First-principles data

We ran r2SCAN+U on Ca3Mn2O7 (Cmc21) and found that its shear modulus is 87 GPa and its Young's modulus E is 222 GPa.

We ran DFT (r2SCAN) on the (001) facet of ordered CdSnSb0.5P1.5 (C2) and found that its specific surface energy is 0.6 J/m^2.

When LaNaSe4 (P4/nbm) is calculated with strained cells' levels (r2SCAN, without spin-orbit coupling), the CBM deformation potential E_def is 0.9 eV.

We ran r2SCAN+rVV10 on BaGa2S6Si (P1) and found that its E_form is -1.2 eV atom⁻¹.

We ran DFT (r2SCAN) on copper germanium telluride (Cu2GeTe3) (Imm2) and found that its average volume per atom is 27 Å3/atom.

We ran DFT (r2SCAN) on the (104) facet of ordered ScMg0.75Zn0.25 (P4/mmm) and found that its E_vac − EF is 3.8 eV.

When Fe8Ga (I4/mmm) is calculated with OFR2, the E_form is 0.0 eV atom⁻¹.

We ran derived from Berry phases for the Born charges (r2SCAN+U) on beta-O4TeV and found that its maximum principal-axis Born charge Z* for V is 4.38 e.

When AlCMn3 (Pm-3m) is calculated with DFT (r2SCAN), the density is 5.46 g/cc, the energy above the convex hull of competing phases is -8 meV/atom, the cohesive energy (E_coh) is 4.36 eV atom⁻¹ and the electronic DOS g(EF) is 0.52 per eV per atom.

When GaSb3Ta2 (P-4m2) is calculated with DFT (r2SCAN), the root-mean-square band velocity at EF is 3.20 10⁵ m/s, the plasma frequency ωp along a is 2.13 eV, the plasma frequency ωp along b is 2.13 eV and the unscreened plasma frequency along c is 1.75 eV.

We ran DFT (r2SCAN) on the (01-12) facet of Ba6CuPt (R-3) and found that its E_vac − EF is 2.3 eV.

We ran DFT (r2SCAN) on the (0001) surface of V2SnC MAX phase (P63/mmc) and found that its specific surface energy is 1.5 J/m^2.

We ran Boltzmann equation in r2SCAN+rVV10 on YAgTe2 (P-421m) and found that its fractional contribution of intermode tunnelling to κph at T = 300 K from the phonon Boltzmann equation in r2SCAN is 14.56 %, its maximum-to-minimum directional phonon thermal conductivity ratio at 300 K from vdW-corrected r²SCAN is 1.01, its vdW-corrected r2SCAN phonon thermal conductivity κph in the direction of poorest heat conduction at 300 K is 1.13 W m⁻¹ K⁻¹, its mode-averaged phonon linewidth normalized by frequency at 300 K in r2SCAN with van der Waals corrections is 4.7 % and its average lattice thermal conductivity at 300 K from the Boltzmann transport equation with r2SCAN is 1.13 W m⁻¹ K⁻¹.

We ran hybrid DFT (HSE06) on Al2B2BaO7 (R32) and found that its computed direct band gap is 6.42 eV, its density is 3.02 g/cc and its energy above the convex hull of competing phases is 2 meV/atom. As measured, Al2B2BaO7 (R32) has an optical gap of 6.19 eV.

When Al4Au3Si2Th2 (Cmmm) is calculated with DFT (r2SCAN), the K0 is 126 GPa.

We ran r2SCAN+rVV10 on Se6Sn5 (C2/m) and found that its average volume per atom is 27 Å3/atom.

When the (011) facet of Mo3Ti (Immm) is calculated with DFT (r2SCAN), the specific surface energy is 3.0 J/m^2.

We ran DFT (r2SCAN) on Zr2V3Ni (P63/mmc) and found that its K0 is 136 GPa.

When the (131) facet of Ge5Te6 (C2/c) is calculated with DFT (r2SCAN), the specific surface energy is 0.2 J/m^2.

When N3Na3W (Cc) is calculated with a fit to the RPA's screening (on r2SCAN's bands), the range-separation parameter is 1.21 Å⁻¹.

We ran DFT (r2SCAN) on Sb2Se2Te (R3m) and found that its computed Kane energy at the minimum direct band gap is 2.45 eV.

We ran DFT (r2SCAN) on the (510) facet of Bi4CaO9 (Cmc21) and found that its specific surface energy is 0.9 J/m^2.

We ran DFT (r2SCAN) on Hf5Te4 (I4/m) and found that its E_form is -0.7 eV atom⁻¹.

We ran DFT (r2SCAN) on Y3BiSe2 (P-3m1) and found that its K0 is 74 GPa.